First-principles data

| compound | symmetry | system | theory | remark | result | expt. |
|---|---|---|---|---|---|---|
| mercury telluride | P6₃/mmc | - | PET-MAD-S 1.6 (machine-learned potential) | - | atomic volume 35.6 Å^3/atom | HgTe (F-43m): volume 33.50 Å³/atom (diffraction) |
| TiSiC₂ | P3m1 | - | DFT (LDA) | - | CBM effective mass 0.90 m_0 | - |
| AgNaS | Pnma | - | DFT-PBE | - | lattice parameter a 7.712 angstrom; b-axis lattice constant 4.404 angstrom; lattice parameter c 8.589 angstrom; mass density 3.710 g/cc; avg. NN distance rNN 2.581 angstrom; d_min(Na–first shell) 2.782 angstrom | - |
| InVC2 | P3m1 | -2% uniaxial strain along [0001] | DFT-PBE | - | strain energy per atom 2.927 meV atom⁻¹; uniaxial stress (tension positive) -3.408 GPa | - |
| Zr₂MoN₃ | P3̄m1 | - | DFT-r2SCAN | - | calculated Eg 0.00 eV | - |
| CTa2 | P-3m1 | on the lattice of CV2 | DFT-r2SCAN | without LO-TO splitting | maximum zone-center phonon frequency (no LO-TO splitting) 874 1/cm | - |
| MgY₂Se₄ | P3m1 | at p = 1.5 GPa | DFT-PBEsol | - | atomic volume 31.0 Å^3/atom | - |
| CuInO2 | P3m1 | -2.25% biaxial strain in the (0001) plane | DFT-r2SCAN | - | D(E) averaged from about 0.2 eV below to about 0.2 eV above EF 0.433 states/eV per atom; avg. Fermi velocity vF 1.879 10⁵ m/s | - |
| TeMoO₆ | P4mm | - | DFT-PBEsol | doubtful | mh* (harmonic average over directions) 1.548 m_0 | - |
| NiRuSi₂ | P4/mmm | at p = 3 GPa | DFT-r2SCAN | without LO-TO splitting | maximum zone-center phonon frequency (no LO-TO splitting) 464 1/cm | - |
| VZnTl₂F₇ | Ima2 | - | PBE+U | - | magnetic moment 0.18 μ_B/atom | - |
| Al₂InSb₃ | P3m1 | - | DFT-r2SCAN | doubtful | CBM effective mass 0.08 m_0 | - |
| Ni₂Pd | P6₃/mmc | at p = 2.5 GPa | DFT-PBEsol | - | magnetic moment 0.50 μ_B/atom | - |
| aluminum nitride | - | under uniaxial strain of -0.5% in the [0001] direction | DFT-PBE | - | CBM effective mass 0.30 m_0 | - |
| LiCs₂Te₃ | Cmcm | - | DFT-PBE | doubtful | D(E) averaged from about 0.4 eV below to about 0.4 eV above EF 0.424 states/eV per atom | - |
| Sc2InAl2N5 | Imm2 | Imm2 order with 68% unlike pairs | DFT-PBEsol | - | calculated Eg 1.25 eV | - |
| RuCoGeSi | P4mm | - | SevenNet-0 (machine-learned potential) | without LO-TO splitting | maximum zone-center phonon frequency (no LO-TO splitting) 340 1/cm | - |
| tungsten(VI) oxide | Pm3̄m | biaxially strained by +1.5% in the (001) plane | GW (G₀W₀@PBEsol) | - | calculated Eg 0.94 eV | unstrained WO3 (monoclinic, P21/c): band gap 2.8 eV |
| CaSr | P4/mmm | - | SevenNet-0 (machine-learned potential) | - | lowest optical phonon frequency at Γ (imaginary shown as negative) 78.77 1/cm | - |
| InS | - | sheet, on the lattice of InSe | DFT-PBE | - | EA 5.13 eV | - |
| In₄Se₃S | Cm | - | PBE+D3(BJ) | - | atomic volume 28.6 Å^3/atom | - |
| Sc₅InYN₇ | Cm | biaxially strained by -2% in the (001) plane | DFT-PBEsol | - | lattice parameter a 10.46 angstrom; b-axis lattice constant 3.159 angstrom; lattice parameter c 9.784 angstrom; mass density 5.440 g/cc; avg. NN distance rNN 2.206 angstrom; d_min(Y–first shell) 2.296 angstrom | - |
| SrCaO₄ | I422 | under uniaxial strain of +3% in the [001] direction | DFT-r2SCAN | - | strain energy per atom 7.763 meV atom⁻¹; uniaxial stress (tension positive) 6.558 GPa | - |
| SnTiTl₄F₁₂ | P3̄m1 | - | DFT (LDA) | doubtful | CBM effective mass 5.89 m_0 | - |
| Ni₂CoSi₆ | P3̄m1 | under uniaxial strain of +1.2% in the [0001] direction | SevenNet-0 (machine-learned potential) | - | strain energy per atom 0.401 meV atom⁻¹; uniaxial stress (tension positive) 0.869 GPa | - |
| ZnMgSe₂ | P3m1 | under uniaxial strain of -0.5% in the [11̄00] direction | MACE-MPA-0 (machine-learned potential) | - | strain energy per atom 0.112 meV atom⁻¹; uniaxial stress (tension positive) -0.280 GPa | - |
| BiLi₂PF₁₂ | P1̄ | same cell size and shape as Li₂BiAsF₁₂ | DFT-PBEsol | - | CBM effective mass 2.05 m_0 | - |
| MoNbS₄ | - | two-dimensional (2D) nanosheet | SCAN | - | ionization energy 6.11 eV | - |
| Bi₂ZrCa | R3̄m | - | TPSS | - | D(E) averaged from about 0.2 eV below to about 0.2 eV above EF 0.270 states/eV per atom; avg. Fermi velocity vF 5.708 10⁵ m/s | - |
| CuBiSeO | P4/nmm | under uniaxial strain of -1.6% in the [100] direction | PET-MAD-S 1.6 (machine-learned potential) | - | strain energy per atom 1.395 meV atom⁻¹; uniaxial stress (tension positive) -1.586 GPa | - |
| Ga4PAs3 | Amm2 | -3% biaxial strain in the (001) plane | DFT-r2SCAN | without LO-TO splitting | maximum zone-center phonon frequency (no LO-TO splitting) 360 1/cm | - |
| CaLiP | P6̄2m | - | DFT-PBEsol | doubtful | static k value 16.1 | - |